DFT results

crystal & space group & method & energy of formation [eV/atom] & expt. \\
\hline
orthorhombic tritantalum pentanitride & #63 & r2SCAN+rVV10 & -1.31 & formation enthalpy -849.8 kJ/mol (powder, high-temperature oxide melt drop solution calorimetry) \\